## B-Ta2O5 in C2/c, +0.5% biaxial strain in the (001) plane
HSE06 results
computed E_gap: 4.62 eV
experiment: unstrained Ta2O5 (Amm2): band gap 4.0 eV (powder, diffuse reflectance)